First-principles data

orthorhombic GeSi3O8 [Cmmm, no. 65], -1.5% biaxial strain parallel to (001) by DFT-PBE → computed band gap E_g 3.93 eV
monoclinic Mg4ZnS5 [C2/m, no. 12] by DFT-r2SCAN → computed band gap E_g 2.42 eV
orthorhombic KLaHf2O6 [Amm2, no. 38] by revPBE → computed band gap E_g 3.45 eV
orthorhombic CdAgPO4 [Cmcm, no. 63], -1.5% biaxial strain parallel to (001) by HSE06@PBE → computed band gap E_g 2.82 eV
SrCu2As2 [P-3m1], +2.4% biaxial strain in the (0001) plane by DFT-r2SCAN → computed band gap E_g 0.00 eV; vs experiment: unstrained SrCu2As2 (I4/mmm): band gap 0 eV (metallic, no gap)
ferroelectric LiNbO3 [R3c, no. 161], starting from the monoclinic Cc structure by HSE06@PBE → computed band gap E_g 5.46 eV; vs experiment: optical gap 3.78 eV
rhombohedral CdSnAs2 [R3m, no. 160] by DFT (LDA) → computed band gap E_g 0.00 eV; vs experiment: CdSnAs2 (chalcopyrite, I-42d): band gap 0.26 eV (298 K)
hexagonal TiWGe [P-62m, no. 189], -0.5% biaxial strain parallel to (11-20) by DFT-r2SCAN → computed band gap E_g 0.00 eV
tetragonal ZnIn2Se4 [I-4, no. 82] by DFT-PBEsol → computed band gap E_g 0.93 eV; vs experiment: band gap 1.82 eV (defect chalcopyrite, photoelectric)
SnO2 [P3121] by DFT-HSE06 → computed band gap E_g 3.35 eV; vs experiment: SnO2 (P42/mnm): band gap 3.54 eV
tetragonal HfVO4 [P-4m2, no. 115] by DFT-HSE06 → computed band gap E_g 1.26 eV
thortveitite-type Cd2As2O7, -0.75% biaxial strain parallel to (001) by HSE06@PBE → computed band gap E_g 3.25 eV
PbAl2HfO6 [I-42m], at 20 GPa by GLLB-SC → computed band gap E_g 3.54 eV
orthorhombic CrMn5GaGe [Amm2, no. 38] by DFT-PBEsol (remark: doubtful) → computed band gap E_g 0.00 eV
NaLaO2 [R-3m] by MS2 → computed band gap E_g 4.44 eV
tetragonal Cu2NF [P-4m2, no. 115], at 15 GPa by WC → computed band gap E_g 0.00 eV
Ni3In2Sb2 [C2/m], +1.5% biaxial strain in the (001) plane by LAK → computed band gap E_g 0.00 eV
trigonal In2AlP2As [P3m1, no. 156] by DFT-r2SCAN → computed band gap E_g 1.16 eV
tetragonal Pb2HfSnO6 [I4mm, no. 107] by HSE06@PBE → computed band gap E_g 3.47 eV
monoclinic CuBiCl4 [C2/m, no. 12] by PBEsol0 → computed band gap E_g 2.84 eV
TiPtS3Se, sheet, on the lattice of SnPtS3Se by HSE03 → computed band gap E_g 1.39 eV
Ti3IrSi4 [Pm], -2% uniaxial strain along [001] by DFT-r2SCAN → computed band gap E_g 0.00 eV
orthorhombic Pb2SbNbO6 [Amm2, no. 38] by PBE0@PBE → computed band gap E_g 1.78 eV
trigonal CdMn2SnO6 [P-3m1, no. 164] by DFT-PBEsol → computed band gap E_g 0.00 eV
tetragonal LiSrGaP2 [I-4m2, no. 119], ε_[110] = -1%, uniaxial by r2SCAN+D3(BJ) → computed band gap E_g 1.07 eV
trigonal Zn2STe [P3m1, no. 156] by DFT-HSE06 → computed band gap E_g 1.32 eV; vs experiment: ZnS0.5Te0.5 (alloy): band gap 2.36 eV
orthorhombic SnWO5 [Pmn21, no. 31], ε_[100] = +3%, uniaxial by DFT-PBE → computed band gap E_g 0.76 eV
cubic Pb2SnZrO6 [Fm-3m, no. 225] by HSE06@PBE → computed band gap E_g 3.67 eV
CdO [Fm-3m] by MS2 → computed band gap E_g 0.00 eV; vs experiment: optical gap 2.1 eV (mostly optical values, may exceed electronic gap)
orthorhombic GeSi7 [Pmm2, no. 25] by DFT-HSE06 → computed band gap E_g 1.08 eV
monoclinic HfWZr2Si4 [Pm, no. 6], ε_[010] = -3%, uniaxial by DFT-PBEsol → computed band gap E_g 0.00 eV
low-cristobalite GaPO4, ε_[010] = -0.8%, uniaxial by B3LYP → computed band gap E_g 6.76 eV; vs experiment: unstrained GaPO4 (P3121): band gap 7.1 eV